Computed values

According to r2SCAN meta-GGA, ScZrRu2 [I4/mmm] has an a of 4.561 Å, a unit cell dimension c of 6.442 Å, a crystallographic density D<sub>x</sub> of 8.385 g cm⁻³, an average nearest-neighbor distance ⟨d<sub>NN</sub>⟩ of 2.792 Å and an average distance d<sub>avg</sub> from Zr to the 8 nearest atoms of 2.792 Å.
At the r2SCAN meta-GGA level, CuAu-type InGaP<sub>2</sub> (uniaxial [001] strain of -1%) shows an a of 4.015 Å, a unit cell dimension c of 5.656 Å, a crystallographic density D<sub>x</sub> of 4.489 g cm⁻³, an average nearest-neighbor distance ⟨d<sub>NN</sub>⟩ of 2.423 Å, a shortest Ga–neighbor distance in the first coordination shell of 2.388 Å and a distance from Ga to its farthest first-shell neighbor of 2.388 Å.
According to r2SCAN meta-GGA, CsKMg<sub>2</sub>P<sub>2</sub> (cesium potassium magnesium phosphide) [#99] has an a of 4.469 Å, a unit cell dimension c of 8.279 Å, a crystallographic density D<sub>x</sub> of 2.838 g cm⁻³ and an average nearest-neighbor distance ⟨d<sub>NN</sub>⟩ of 2.915 Å.
According to DFT (PBEsol), AgS2 [Cc] has an a of 6.331 Å, a lattice constant b of 11.00 Å, a unit cell dimension c of 7.650 Å, a crystallographic density D<sub>x</sub> of 4.624 g cm⁻³, an average nearest-neighbor distance ⟨d<sub>NN</sub>⟩ of 2.198 Å and a ∠(a, c) of the conventional cell of 112.0 °.
At the r2SCAN meta-GGA level, K2MgGeSe4 [I-42m] (+2.4% biaxial strain in the (110) plane) shows an a of 8.103 Å, a unit cell dimension c of 6.836 Å, a crystallographic density D<sub>x</sub> of 3.636 g cm⁻³, an average nearest-neighbor distance ⟨d<sub>NN</sub>⟩ of 2.669 Å, a shortest Mg–neighbor distance in the first coordination shell of 2.640 Å and a distance from Mg to its farthest first-shell neighbor of 2.643 Å.
At the r2SCAN meta-GGA level, cobalt diarsenide [#14] (uniaxial [010] strain of +1%) shows an a of 5.879 Å, a lattice constant b of 5.905 Å, a unit cell dimension c of 5.928 Å, a crystallographic density D<sub>x</sub> of 7.483 g cm⁻³, an average nearest-neighbor distance ⟨d<sub>NN</sub>⟩ of 2.332 Å and a shortest Co–neighbor distance in the first coordination shell of 2.303 Å. In the lab, CoAs2 (P21/c) shows a = 5.911, b = 5.868, c = 5.959 Å (powder, on the paper's own axes). In the lab, unstrained CoAs2 (arsenopyrite, P21/c) shows a density of 7.49 g/cm³ (298 K).
At the r2SCAN meta-GGA level, 2H-SiC [P63mc] (-0.5% uniaxial strain along [11-20]) shows an a of 3.073 Å, a unit cell dimension c of 5.049 Å, a crystallographic density D<sub>x</sub> of 3.235 g cm⁻³, an average nearest-neighbor distance ⟨d<sub>NN</sub>⟩ of 1.878 Å, a shortest Si–neighbor distance in the first coordination shell of 1.878 Å and a distance from Si to its farthest first-shell neighbor of 1.896 Å. In the lab, unstrained SiC (2H, P63mc) shows a = 3.08 Å (approximate value). In the lab, unstrained SiC (α (2H), P63mc) shows a density of 3.18 g/cm³ (single crystal, whiskers).
At the r2SCAN meta-GGA level, Sr<sub>4</sub>As<sub>2</sub>ClBr [#10] shows an a of 7.718 Å, a lattice constant b of 4.534 Å, a unit cell dimension c of 7.852 Å, a crystallographic density D<sub>x</sub> of 3.955 g cm⁻³, an average nearest-neighbor distance ⟨d<sub>NN</sub>⟩ of 3.120 Å and a ∠(a, c) of the conventional cell of 109.8 °.
According to r2SCAN meta-GGA, HgCd3O4 [Pmmm] (+1.5% uniaxial strain along [010]) has an a of 3.343 Å, a lattice constant b of 4.792 Å, a unit cell dimension c of 6.701 Å, a crystallographic density D<sub>x</sub> of 9.310 g cm⁻³, an average nearest-neighbor distance ⟨d<sub>NN</sub>⟩ of 2.348 Å and a shortest Hg–neighbor distance in the first coordination shell of 2.396 Å.
At the r2SCAN meta-GGA level, the Ta-Nb-Mo compound TaNb<sub>3</sub>Mo<sub>4</sub> [#47] (uniaxial [010] strain of +1.6%) shows an a of 3.209 Å, a lattice constant b of 4.623 Å, a unit cell dimension c of 9.025 Å, a crystallographic density D<sub>x</sub> of 10.46 g cm⁻³, an average nearest-neighbor distance ⟨d<sub>NN</sub>⟩ of 2.766 Å and a shortest Mo–neighbor distance in the first coordination shell of 2.763 Å.
According to DFT (PBEsol), calcite-type gallium borate [#167] (uniaxial [0001] strain of -1.6%) has an a of 4.604 Å, a unit cell dimension c of 13.95 Å, a crystallographic density D<sub>x</sub> of 5.002 g cm⁻³, an average nearest-neighbor distance ⟨d<sub>NN</sub>⟩ of 1.504 Å, a shortest O–neighbor distance in the first coordination shell of 1.382 Å and a distance from O to its farthest first-shell neighbor of 1.382 Å. As measured, unstrained GaBO3 (R-3c) has a = 4.571, c = 14.192 Å (single crystal, 293 K, single-crystal X-ray diffraction).
According to r2SCAN meta-GGA, In<sub>2</sub>Ga<sub>3</sub>AsSb<sub>4</sub> [#160] has an a of 4.395 Å, a unit cell dimension c of 53.86 Å, a crystallographic density D<sub>x</sub> of 5.533 g cm⁻³ and an average nearest-neighbor distance ⟨d<sub>NN</sub>⟩ of 2.633 Å.
At the DFT (PBEsol) level, Zr<sub>3</sub>C<sub>2</sub> (zirconium carbide) [#160] shows an a of 3.317 Å, a unit cell dimension c of 24.14 Å, a crystallographic density D<sub>x</sub> of 6.449 g cm⁻³ and an average nearest-neighbor distance ⟨d<sub>NN</sub>⟩ of 2.261 Å.
According to r2SCAN meta-GGA, the Zr-Ta-Au compound ZrTaAu [#129] has an a of 3.485 Å, a unit cell dimension c of 9.487 Å, a crystallographic density D<sub>x</sub> of 13.52 g cm⁻³, an average nearest-neighbor distance ⟨d<sub>NN</sub>⟩ of 2.856 Å and an average distance d<sub>avg</sub> from Au to the 14 nearest atoms of 3.106 Å.
At the HSE06 hybrid DFT level, Zr<sub>3</sub>Si<sub>3</sub>N<sub>8</sub> [#166] shows an a of 5.884 Å, a unit cell dimension c of 15.12 Å, a crystallographic density D<sub>x</sub> of 5.163 g cm⁻³ and an average nearest-neighbor distance ⟨d<sub>NN</sub>⟩ of 1.967 Å.
According to r2SCAN meta-GGA, Cu<sub>2</sub>SnTe<sub>3</sub> (copper tin telluride) [#44] (at 1.5 GPa) has an a of 4.323 Å, a lattice constant b of 12.87 Å, a unit cell dimension c of 6.024 Å, a crystallographic density D<sub>x</sub> of 6.229 g cm⁻³, an average nearest-neighbor distance ⟨d<sub>NN</sub>⟩ of 2.585 Å and a shortest Te–neighbor distance in the first coordination shell of 2.546 Å. When Cu2SnTe3 (Imm2) is measured, a = 4.274, b = 12.833 Å (powder XRD, on the paper's own axes). When Cu2SnTe3 (tetragonal) at ambient pressure is measured, the density is 6.27 g/cm³ (calculated from X-ray cell).
At the r2SCAN meta-GGA level, the Ti-Ir-Bi compound TiIrBi [#216] shows an a of 6.272 Å, a crystallographic density D<sub>x</sub> of 12.09 g cm⁻³ and an average nearest-neighbor distance ⟨d<sub>NN</sub>⟩ of 2.716 Å.
According to r2SCAN meta-GGA, In6N3PAs2 [P31m] (at 4 GPa) has an a of 6.603 Å, a unit cell dimension c of 6.420 Å, a crystallographic density D<sub>x</sub> of 6.247 g cm⁻³, an average nearest-neighbor distance ⟨d<sub>NN</sub>⟩ of 2.262 Å, a shortest N–neighbor distance in the first coordination shell of 2.148 Å and a distance from N to its farthest first-shell neighbor of 2.270 Å.
At the r2SCAN meta-GGA level, Hf2InN [P63/mmc] shows an a of 3.235 Å, a unit cell dimension c of 14.77 Å, a crystallographic density D<sub>x</sub> of 12.05 g cm⁻³ and an average nearest-neighbor distance ⟨d<sub>NN</sub>⟩ of 2.454 Å. When it is measured, c = 14.74 Å (Cr2AlC type).
According to r2SCAN meta-GGA, V<sub>2</sub>RhC (vanadium rhodium carbide) [#160] has an a of 2.854 Å, a unit cell dimension c of 19.33 Å, a crystallographic density D<sub>x</sub> of 7.918 g cm⁻³ and an average nearest-neighbor distance ⟨d<sub>NN</sub>⟩ of 2.159 Å.
At the HSE06 hybrid DFT level, MgHgS<sub>2</sub> (magnesium mercury sulfide) [#166] (at 6 GPa) shows an a of 3.756 Å, a unit cell dimension c of 21.30 Å, a crystallographic density D<sub>x</sub> of 5.532 g cm⁻³, an average nearest-neighbor distance ⟨d<sub>NN</sub>⟩ of 2.342 Å, a shortest S–neighbor distance in the first coordination shell of 2.285 Å and a distance from S to its farthest first-shell neighbor of 2.511 Å.
According to DFT (PBEsol), VP4 [C2/c] has an a of 5.211 Å, a lattice constant b of 10.89 Å, a unit cell dimension c of 5.745 Å, a crystallographic density D<sub>x</sub> of 3.793 g cm⁻³, an average nearest-neighbor distance ⟨d<sub>NN</sub>⟩ of 2.235 Å and a ∠(a, c) of the conventional cell of 110.1 °. In experiments on VP4 (C2/c), a = 5.259, b = 10.997, c = 5.879 Å (structure refinement, on the paper's own axes).
At the HSE06 hybrid DFT level, InGa<sub>4</sub>PAs<sub>4</sub> [#160] shows an a of 4.044 Å, a unit cell dimension c of 49.73 Å, a crystallographic density D<sub>x</sub> of 5.122 g cm⁻³, an average nearest-neighbor distance ⟨d<sub>NN</sub>⟩ of 2.450 Å, a shortest P–neighbor distance in the first coordination shell of 2.372 Å and a distance from P to its farthest first-shell neighbor of 2.445 Å.
At the r2SCAN meta-GGA level, SnGe<sub>5</sub>Si<sub>2</sub> [#82] shows an a of 5.722 Å, a unit cell dimension c of 11.41 Å, a crystallographic density D<sub>x</sub> of 4.783 g cm⁻³ and an average nearest-neighbor distance ⟨d<sub>NN</sub>⟩ of 2.439 Å.
At the r2SCAN meta-GGA level, GeSi3 [Pmmn] (-1.5% biaxial strain in the (001) plane) shows an a of 3.826 Å, a lattice constant b of 7.654 Å, a unit cell dimension c of 5.544 Å, a crystallographic density D<sub>x</sub> of 3.210 g cm⁻³, an average nearest-neighbor distance ⟨d<sub>NN</sub>⟩ of 2.347 Å and a shortest Ge–neighbor distance in the first coordination shell of 2.379 Å.
At the r2SCAN meta-GGA level, Mg<sub>3</sub>SnS<sub>2</sub>Te<sub>2</sub> [#156] (at 6 GPa) shows an a of 4.056 Å, a unit cell dimension c of 14.83 Å, a crystallographic density D<sub>x</sub> of 4.015 g cm⁻³, an average nearest-neighbor distance ⟨d<sub>NN</sub>⟩ of 2.540 Å and a mean Mg-site bond distance (CN = 4) of 2.514 Å.
According to r2SCAN meta-GGA, ScHfZr3 [Cm] (+2.4% biaxial strain in the (001) plane) has an a of 10.37 Å, a lattice constant b of 4.617 Å, a unit cell dimension c of 7.244 Å, a crystallographic density D<sub>x</sub> of 6.950 g cm⁻³, an average nearest-neighbor distance ⟨d<sub>NN</sub>⟩ of 3.150 Å and a shortest Hf–neighbor distance in the first coordination shell of 3.169 Å.
At the r2SCAN meta-GGA level, TiGeO4 [Cmmm] (at 10 GPa) shows an a of 6.293 Å, a lattice constant b of 6.328 Å, a unit cell dimension c of 2.879 Å, a crystallographic density D<sub>x</sub> of 5.344 g cm⁻³, an average nearest-neighbor distance ⟨d<sub>NN</sub>⟩ of 1.886 Å and a shortest O–neighbor distance in the first coordination shell of 1.878 Å.
According to r2SCAN meta-GGA, the Mg-Cu-In compound MgCu<sub>2</sub>In [#225] has an a of 6.297 Å, a crystallographic density D<sub>x</sub> of 7.081 g cm⁻³ and an average nearest-neighbor distance ⟨d<sub>NN</sub>⟩ of 2.727 Å.
At the r2SCAN meta-GGA level, BaPdSe<sub>2</sub>O<sub>6</sub> [#15] shows an a of 8.332 Å, a lattice constant b of 5.210 Å, a unit cell dimension c of 15.94 Å, a crystallographic density D<sub>x</sub> of 4.780 g cm⁻³, an average nearest-neighbor distance ⟨d<sub>NN</sub>⟩ of 1.837 Å and a ∠(a, c) of the conventional cell of 91.29 °. In experiments on it, a = 8.083, b = 5.221, c = 16.004 Å (single crystal, 293 K, single-crystal X-ray diffraction, on the paper's own axes).
At the r2SCAN meta-GGA level, BeMg3Te4 [Cm] (-1.5% uniaxial strain along [010]) shows an a of 14.74 Å, a lattice constant b of 4.324 Å, a unit cell dimension c of 7.764 Å, a crystallographic density D<sub>x</sub> of 4.025 g cm⁻³, an average nearest-neighbor distance ⟨d<sub>NN</sub>⟩ of 2.623 Å and a shortest Mg–neighbor distance in the first coordination shell of 2.743 Å.
According to r2SCAN meta-GGA, Ga<sub>2</sub>AlNP<sub>2</sub> [#156] (under biaxial strain of +2% in the (0001) plane) has an a of 3.725 Å, a unit cell dimension c of 8.824 Å, a crystallographic density D<sub>x</sub> of 3.796 g cm⁻³, an average nearest-neighbor distance ⟨d<sub>NN</sub>⟩ of 2.153 Å, a shortest P–neighbor distance in the first coordination shell of 2.310 Å and a distance from P to its farthest first-shell neighbor of 2.338 Å.